First-principles data

formula, space group, case, method, remark, result, experiment
CuLiO, I4/mmm, -, PBEsol, -, formation energy -1.20 eV/atom, "formation enthalpy = -391.9 kJ/mol (powder, 298 K, oxide melt drop solution calorimetry)"
NbW2ReS8, Pmm2, -, GFN1-xTB (tight binding), doubtful: it relaxed to a cell whose proportions differ from the given one's by over 8%, density of states within about 0.4 eV of the Fermi level 0.476 states/eV per atom, -
ordered W₀.₅Mo₀.₅Si₂, -, "(100)-cut slab, about 8 Å thick ({001} on the underlying tetragonal axes), with As for the outermost Si", PBEsol, -, density of states within about 0.2 eV of the Fermi level 0.704 states/eV per atom, -
beta-Ga2O3, C2/m, "(100) surface, 11.9 Å film", revPBE, -, electron affinity 4.56 eV, "electron affinity = 4 eV (single crystal, (100) face, photoemission spectroscopy)"
MoSSe, P6₃mc, "freestanding sheet, 3 layers", LDA, -, cleavage energy 0.28 J/m2, -
HfSe₄Ta, P2/m, -, LDA, -, density of states within about 0.2 eV of the Fermi level 0.365 states/eV per atom, -
Ag₂Th, P6/mmm, -, r2SCAN+SOC, doubtful, density of states within about 0.2 eV of the Fermi level 0.491 states/eV per atom, -
hexagonal cadmium sulphide, -, -, PBE, -, calculated band gap 1.11 eV, band gap = 2.4 eV (greenockite)